Computed values

r2SCAN run on Mg6GaAl (P4/mmm) finished: near-Fermi-level density of states (DOS, window half-width ≈ 0.2 eV) = 0.368 states/eV per atom, Hill shear modulus = 26.63 GPa, polycrystalline Young's modulus (Hill) = 67.55 GPa, elastic stiffness c11 = 77.77 GPa, elastic stiffness c12 = 33.71 GPa, elastic stiffness c13 = 34.34 GPa
PBEsol run on B19 WIr (Pmma) finished: near-Fermi-level density of states (DOS, window half-width ≈ 0.2 eV) = 0.607 states/eV per atom, average vF = 5.903 10⁵ m/s, Hill shear modulus = 205.5 GPa, polycrystalline Young's modulus (Hill) = 518.7 GPa, Poisson's ratio (Voigt–Reuss–Hill average) = 0.262, longitudinal sound velocity vl (polycrystalline) = 5.481 km s⁻¹
r2SCAN run on Na2TlPTe4 (I-42m) finished: volume per atom = 34.8 A^3/atom
r²SCAN-L run on CaAlF6 (Fm-3m) finished: near-Fermi-level density of states (DOS, window half-width ≈ 0.2 eV) = 1.421 states/eV per atom
r2SCAN run on NbMn₃Ga₂C₂ (P3m1), NM calculation (remark: doubtful: it includes the strain energy of another functional's geometry) finished: total energy relative to the ferromagnetically initialized calculation = 521.3 meV per Mn atom
EAM (force field) run on W3Mo4 (Fmm2), -1.6% uniaxial strain along [001] finished: strain energy = 4.514 meV/atom, axial stress under uniaxial loading (tensile positive) = -5.699 GPa
PET-OMat-S (machine-learned potential) run on Hf₂NbSb (P4/mmm) finished: volume per atom = 20.9 A^3/atom
DD-RSH-CAM run on scheelite SrWO4 (I41/a), +1.5% uniaxial strain along [110] finished: calculated lowest direct band-gap energy E_dir = 7.759 eV
PBEsol run on Y₃TiCo₈ (R3m), at p = 2.5 GPa finished: magnetization M = 0.00 μB/atom
PBEsol run on Sn₆BiAs (R3m) finished: near-Fermi-level density of states (DOS, window half-width ≈ 0.2 eV) = 0.435 states/eV per atom
PET-MAD-S 1.6 (machine-learned potential) run on Al₃Te₂Se₂ (C2/m), biaxially strained by -0.75% in the (100) plane finished: volume per atom = 23.3 A^3/atom
PBEsol run on LiNbIrTl (F4̄3m) finished: conduction-band effective mass = 0.36 m_e
SevenNet-l3i5 (machine-learned potential) run on Pb₄Nb₂O₉ (P6₃/m) finished: volume per atom = 16.7 A^3/atom
B3LYP run on ordered In₀.₂₅Ga₀.₇₅N (Pmm2) finished: calculated lowest direct band-gap energy E_dir = 2.401 eV [measured: In0.25Ga0.75N (alloy, wurtzite, P63mc): band gap 2.71 eV (film, spectroscopic ellipsometry)]
WC run on gamma-MnS (P63mc) (remark: not the ground state) finished: near-Fermi-level density of states (DOS, window half-width ≈ 0.2 eV) = 0.517 states/eV per atom, average vF = 1.872 10⁵ m/s, near-EF spin polarization = -46.93 %
HSEsol run on Ti₂Mo₅Co (Pmmm), +1% uniaxial strain parallel to [100] finished: magnetization M = 0.16 μB/atom